According to EAM (force field), Ni4PdCo (P3m1) (+1.2% axial strain in the [11-20] direction) has a wavenumber of the lowest-lying optical phonon at the Brillouin zone centre (negative if imaginary) of 57.14 cm^-1.

According to PBEsol, AlIrNb6 (Pm-3) (in the unit cell of W6IrAl) has an electron-phonon coupling parameter of 0.735 and a mean free path of electrons at room temperature of 2.550 nm.

At the PBE0-1/3 level, LaScTa2O8 (C2) (on the lattice of LaLuTa2O8) (remark: without LO-TO splitting) shows a highest-frequency Γ mode without LO–TO splitting of 804 cm^-1.

Measurements on CuCNS (rhombohedral beta-CuCNS, R3m) find a smallest direct gap of 3.84 eV (film, UV-vis absorption). According to LDA, β-CuCNS (P63mc) (sheared by +3.6% between the [0001] and [1-100] axes) has a computed minimum direct energy gap of 2.306 eV.

According to r²SCAN, ordered Mg0.5Zn0.5Zr (P4mm) has a near-Fermi-level density of states (DOS, window half-width ≈ 0.2 eV) of 0.709 states/eV per atom, an average band velocity magnitude at EF of 3.546 10⁵ m/s, a direction-averaged Drude plasma frequency of 3.796 eV, an unscreened plasma energy in the basal plane of 4.310 eV, a Drude plasma energy ħω_p along the c axis of 2.463 eV and an orientationally averaged ρλ figure of merit of 14.19 10⁻¹⁶ Ω m².

According to PBEsol, Sr2SnO4 (Cmce) has a ΔEf of -2.48 eV per atom.

At the r²SCAN level, InMg2SbN4 (Pmn21) shows a V/N of 13.9 Å3/atom.

At the MACE-MPA-0 (machine-learned potential) level, TaZr3C4 (Pm-3m) shows a ΔEf of -0.83 eV per atom.